[PET-MAD-S 1.6 (machine-learned potential)] alpha-MoSi2(001), 3.9 Å thick film: γ_surf = 2.1 J/m²
[DFT-PBE] TiNbMo2 (Imm2), (010) surface, 6.7 Å film: WF = 4.5 eV
[PET-OMat-S+D3(BJ) (machine-learned potential)] WMoS3Te (Pm): B_0 = 56 GPa
[DFT (LDA)] Nb2AsP (Imm2), (100) surface, 8.4 Å film: γ_surf = 2.9 J/m²
[DFT-PBE] rammelsbergite (NiAs2) (Pnnm), (100) surface, 9.3 Å film: WF = 4.7 eV
[DFT-PBEsol] KYCdAs2 (Cmc21): effective mass of electrons = 0.34 m_e
[PBE+D3(BJ)] GaSe (P-6m2), under -0.75% of biaxial strain in the (0001) plane: length of lattice vector a = 3.751 Å, c lattice constant = 15.95 Å; vs expt.: unstrained GaSe (P-6m2): a = 3.755 Å
[MEAM (force field)] fct FePt(110), 5.7 Å thick film: γ_surf = 2.8 J/m²
[SevenNet-l3i5 (machine-learned potential)] LaPdGa6 (P4/mmm), neutral Pd antisite on the Ga site (next to 3 Ga and 2 Pd), supercell size: 32 atoms, reference: pure elements: defect formation energy = -0.6 eV
[r²SCAN+rVV10] Pt3TeSe5 (Cm), neutral Pt vacancy (next to 6 Se), 27-atom cell: N(E) within ~0.4 eV of E_F = 0.282 states/eV per atom
[DFT-PBEsol] IrCu (P-6m2), neutral H interstitial defect, copper-rich, 36 atoms/cell: defect formation energy = 0.2 eV
[DFT-PBEsol] ordered Cd0.5Zn0.5Te, (11-20) surface slab, film thickness ~9 Å, {110}-oriented with respect to the parent cubic axes, Se in place of the outermost Te: IP = 5.4 eV
[revTPSS] tellurantimony (Sb2Te3), Se replacing Te (3-fold site), on 1 of 21 sublattice sites (remark: doubtful: it includes the strain energy of another functional's geometry): substitution energy E_sub = -0.2 eV
[PET-OMAD-S (machine-learned potential)] B1 MgS, neutral Cu interstitial defect, magnesium-rich, 32 atoms/cell: defect formation energy = 2.0 eV
[DFT-PBEsol] LiCoAs (P4/nmm), neutral Li antisite on the As site, 24-atom host supercell: average outward movement of the atoms coordinating the defect site = 0.046 Å, greatest distance moved by any host atom = 0.144 Å
[DFT-PBE] Ru2CuAg (P2/m): N(E) within ~0.4 eV of E_F = 1.169 states/eV per atom
[DFT-PBEsol] Nb4CN3 (Fmm2), neutral vacant Nb site (next to 2 C and 4 N), 24-atom host supercell: average outward movement of the atoms coordinating the defect site = 0.107 Å, greatest distance moved by any host atom = 0.142 Å
[DFT-PBEsol] GeSiN2O (P21): length of lattice vector a = 5.370 Å, lattice constant b = 4.987 Å, c lattice constant = 5.387 Å, density = 3.729 g/cm^3, mean distance to the closest neighbouring atom = 1.698 Å, β (conventional cell) = 116.7 deg
[DFT-PBE] Cd5HgS3Te2Se (Pm): formation energy from the elements = -0.5 eV/atom
[DFT-r2SCAN] ordered Ga0.5In0.5N (P3m1), neutral N interstitial, supercell size: 36 atoms, reference: pure elements: defect formation energy = 3.2 eV
[DFT-PBE] Ga2AlAs2Sb (P3m1), Mg replacing Ga (next to 1 As and 3 Sb), on 1 of 8 sublattice sites (remark: doubtful): substitution energy E_sub = 0.3 eV
[DFT (LDA)] WMoS3Se (Cm), 2D form, 1-layer: calculated band-gap energy = 1.7 eV
[DFT-PBE] TiVO3 (R-3) (remark: not the ground state): length of lattice vector a = 5.038 Å, c lattice constant = 14.06 Å
[DFT-PBEsol] MgCdTi2O6 (R3), neutral Cd antisite on the Ti site (site 1 of 2), supercell size: 40 atoms, reference: pure elements: defect formation energy = 10.0 eV
[DFT-PBE] ordered In0.5Ga0.5As (P3m1): average volume per atom = 27 A^3/atom
[MEAM (force field)] α-Ti(11-20), 4.4 Å thick film: γ_surf = 2.5 J/m²; vs expt.: Ti (P63/mmc): mean surface energy 1.7 J/m²
[DFT-PBE] Sn2GeSeTe2 (P21/m) (remark: doubtful: the gap is so narrow that the bands may be inverted): directionally averaged hole effective mass (harmonic mean) = 0.055 m_e
[MACE-MPA-0 (machine-learned potential)] Ti2PtNiSi2 (Pmn21), neutral Ni antisite on the Si site (next to 1 Ni, 3 Pt and 5 Ti), supercell size: 24 atoms, reference: pure elements: defect formation energy = 1.7 eV
[PET-MAD-S 1.6 (machine-learned potential)] BaCu2PAs (I4mm): formation energy from the elements = -0.6 eV/atom
[PBE+D3(BJ)] Rb4HCl3 (P4/mmm), F replacing Cl (site 1 of 2), on 1 of 12 sublattice sites (remark: doubtful: it includes the strain energy of another functional's geometry): substitution energy E_sub = -1.1 eV
[DFT-PBE] Sb2S3 (Pnma), 2D form, 1-layer: electron affinity χ = 4.4 eV
[DFT-r2SCAN] SnGe5Si2 (P3m1), neutral Ge vacancy (next to 3 Si and 1 Sn), 32-atom cell, from the pure elements: defect formation energy = 1.8 eV